DFT results

Compound & Symmetry & System & Method & Result & lab value \\
\hline
tetragonal TiZrBa$_2$O$_6$ & P4/mmm, no. 123 & - & PET-MAD-S 1.6 (machine-learned potential) & softest optical mode frequency at q = 0 (negative if unstable) -286.5 cm^-1 & - \\
GeSi2N4 & Imma & +1.6% biaxial strain in the (001) plane & GFN1-xTB (tight binding) & softest optical mode frequency at q = 0 (negative if unstable) 91.11 cm^-1 & - \\
15R-SiC & R3m & +1% biaxial strain in the (0001) plane & GGA-PBEsol & softest optical mode frequency at q = 0 (negative if unstable) 161.5 cm^-1; mean high-frequency relative permittivity 7.231; mean long-wavelength refractive index 2.689; birefringence (n$_e$ − n$_o$) 0.035 & SiC (15-layer polytype, R3m): size of the birefringence 0.0474 (doped, at 584 nm, interference fringes in a prism); unstrained SiC (15R, R3m): electronic permittivity 6.52 (in the basal plane, 300 K), refractive index 2.69 (at 589.5 nm, along c, 300 K) \\
willemite-II Si$_3$N$_4$ & - & +1% uniaxial deformation along [111] & PET-OMAD-S (machine-learned potential) & softest optical mode frequency at q = 0 (negative if unstable) 264.1 cm^-1 & - \\